Simulation summary

According to GGA-PBEsol, aluminum niobate (space group F4̄3m) has a theoretical smallest direct gap of 5.213 eV. At the GGA-PBEsol level, LiAlGe (space group F-43m) shows a volume of 17.6 Å³ per atom. Measurements on it find a volume of 17.81 Å³/atom (293 K, diffraction). At the DFT-LDA level, Hg₅Se₂Te₃ (space group R3m) shows an elastic constant C44 of 12.41 GPa, a Poisson's ratio (Hill average) of 0.369, a longitudinal speed of sound in a polycrystal of 2.903 km/s, a transverse speed of sound in a polycrystal of 1.324 km/s and an elastic Debye temperature of 140.6 K. According to GLLB-SC, In4Se5S (space group Cm) has a theoretical band gap of 1.34 eV. According to GGA-PBEsol, PbCd3Se3S (space group Cm) has a shear modulus (Hill average) of 6.09 GPa, a Young's modulus (Hill average) of 17.42 GPa, a highest zone-centre vibration of the computed cell of 272.4 cm⁻¹, an energy of mixing from PbCd3Se4 and PbCd3S4 in the I-42m structure of -0.895 meV/atom, a Poisson's ratio (Hill average) of 0.430 and a longitudinal speed of sound in a polycrystal of 2.936 km/s. At the PBE0+SOC level, In₂GaAlP₄ (indium gallium aluminum phosphide) (space group R3m) shows a volume of 22.9 Å³ per atom. According to CAM-B3LYP, LaFeF₆ (lanthanum iron fluoride) (space group Fm3̄m) (+1.6% biaxial strain in the (110) plane) has a net moment of 0.62 μB per atom. According to r²SCAN, SnSi₇ (tin silicide) (space group Pmm2) (at 1.5 GPa) has a longest distance from Sn to its first shell of neighbours of 2.554 Å and a change in volume of -1.642 %.